Computed values

formula & symmetry & case & method & remark & result & lab value \\
\hline
zinc-blende NbN & F-43m & - & PET-MAD-S 1.6 (machine-learned potential) & - & energy of formation -0.9 eV per atom & NbN (ε, hexagonal, P63/mmc): formation enthalpy -236.6 kJ/mol \\
ScGaB2N4 & P-42m & - & PBE & - & hole mass (harmonic mean over directions) 1.242 m_e & - \\
SnGe2SiO8 & Pmmm & - & PBE & - & longest distance from Si to its first shell of neighbours 1.889 Å & - \\
AlIn₂N₂As & Pm, no. 6 & (010) biaxial strain, ε = +0.8% & revPBE & - & density of states within about 0.4 eV of the Fermi level 0.129 states/eV per atom & - \\
cubic perovskite CdKF₃ & - & - & PET-OMat-S (machine-learned potential) & - & volume 18 Å³ per atom & CdKF3 (Pnma): volume 16.13 Å³/atom (diffraction) \\
Al₂YLaO₆ & P-3m1, no. 164 & - & PBE & - & hole mass (harmonic mean over directions) 1.744 m_e & - \\
Sc₂YAs₃ & P4/mmm, no. 123 & - & PET-MAD-S 1.6 (machine-learned potential) & - & lowest optical phonon at the zone centre (negative if imaginary) 55.97 cm⁻¹ & - \\
Sb₂Se₂Te & R3m, no. 160 & +2% biaxial strain parallel to (0001), zero out-of-plane strain & PET-MAD-S 1.6+D3(BJ) (machine-learned potential) & - & energy relative to the unstrained cell 6.634 meV/atom; mean in-plane stress, positive in tension 1.780 GPa & - \\
SnHfSr₂O₆ & Fm-3m, no. 225 & at 2 gigapascals & PBE & - & lattice constant a 8.217 Å; density 6.804 g/cm³; mean distance to the nearest neighbour 2.222 Å; shortest distance from Sn to its first shell of neighbours 2.050 Å; longest distance from Sn to its first shell of neighbours 2.050 Å; change in volume -1.270 % & - \\
BaPbHf2O6 & P4/mmm & -1.5% biaxial strain in the (001) plane & PBEsol & doubtful & energy relative to the unstrained cell 8.615 meV/atom & - \\
GaIn₂Te₃ & P-3m1, no. 164 & - & PET-OMAD-S (machine-learned potential) & - & elastic constant C44 20.88 GPa; Poisson's ratio (Hill average) 0.324; longitudinal speed of sound in a polycrystal 3.232 km/s; transverse speed of sound in a polycrystal 1.650 km/s; elastic Debye temperature 182.4 K & - \\
TiO2 & P3221 & - & PBEsol & - & volume 20 Å³ per atom & TiO2 (P42/mnm): volume 10.39 Å³/atom (300 K, diffraction) \\
WMo₃S₈ & Pmm2, no. 25 & +1.6% biaxial strain parallel to (010), zero out-of-plane strain & HSE06@PBE & - & calculated smallest direct gap 1.974 eV & - \\
In₂SeS & R3m, no. 160 & - & r2SCAN+rVV10 & - & volume 28 Å³ per atom & - \\
Ta₂O₅ & Cmmm, no. 65 & (001) biaxial strain, ε = -1.6% & HSE06@PBE & - & calculated band gap 4.0 eV & unstrained Ta2O5 (phase not stated): band gap 4.0 eV \\
CuPt-ordered Ga₂PAs & - & (11-20) biaxial strain, ε = -0.75% & GFN1-xTB (tight binding) & - & lowest optical phonon at the zone centre (negative if imaginary) 57.40 cm⁻¹ & - \\
CsCl-type AgF & - & - & PBEsol & - & volume 13 Å³ per atom & AgF (Fm-3m): volume 14.89 Å³/atom (diffraction) \\
ZrW₃S₄Se₄ & P-6m2, no. 187 & - & optB88-vdW & - & density of states within about 0.4 eV of the Fermi level 0.211 states/eV per atom & - \\
AlIn₂ScO₆ & Cm, no. 8 & - & MACE-MPA-0 (machine-learned potential) & - & bulk modulus 120 GPa & - \\
cubic PbHfO3 & Pm-3m & - & PBE & - & mean electronic relative permittivity 6.564; long-wavelength refractive index (mean over directions) 2.562; birefringence (extraordinary less ordinary index) 0.000 & - \\
ZnCd₃Se₄ & Cm, no. 8 & - & Stillinger-Weber (force field) & - & volume 26 Å³ per atom & - \\
rhombohedral Al₄C₃ & - & under uniaxial strain of +2% in the [0001] direction & PET-OMAD-S (machine-learned potential) & - & volume 12 Å³ per atom & unstrained Al4C3 (R-3m): volume 11.42 Å³/atom (diffraction) \\
ScTaO4 & Pc & -2% biaxial strain in the (010) plane & PBEsol & - & calculated smallest direct gap 3.279 eV & - \\
KBC₇ & Amm2, no. 38 & - & PBEsol & doubtful & hole mass (harmonic mean over directions) 0.108 m_e & - \\
SrBaNBr & R3m, no. 160 & - & revTPSS & - & energy of formation -1.3 eV per atom & - \\
Hf₂InKSe₆ & Amm2, no. 38 & - & r²SCAN & - & density of states within about 0.2 eV of the Fermi level 0.148 states/eV per atom & - \\
In₂O₃ & P-4m2, no. 115 & - & PBE & doubtful: it includes the strain energy of another functional's geometry & energy relative to the Ia-3 structure 344.4 meV/atom & - \\
Ga₄P₂AsSb & P-42m, no. 111 & - & r²SCAN & doubtful: it includes the strain energy of another functional's geometry & energy of formation -0.4 eV per atom & - \\
TiLuSi₂O₇ & C2/c, no. 15 & - & SevenNet-l3i5 (machine-learned potential) & - & shear modulus (Hill average) 44.94 GPa; Young's modulus (Hill average) 122.7 GPa; Poisson's ratio (Hill average) 0.365; longitudinal speed of sound in a polycrystal 6.568 km/s; transverse speed of sound in a polycrystal 3.028 km/s; elastic Debye temperature 443.1 K & - \\
LiPt & P-6m2 & - & PBE & - & lattice constant a 2.761 Å; density 12.06 g/cm³; mean distance to the nearest neighbour 2.642 Å & a = 2.728, c = 4.226 Å (diffraction) \\
Al₂PAs & R3m, no. 160 & - & GW (G₀W₀@PBE) & - & calculated band gap 2.1 eV & - \\
orthorhombic Cu₃LaBa₂O₇ & - & - & CHGNet 0.3.0 (machine-learned potential) & - & volume 14 Å³ per atom & - \\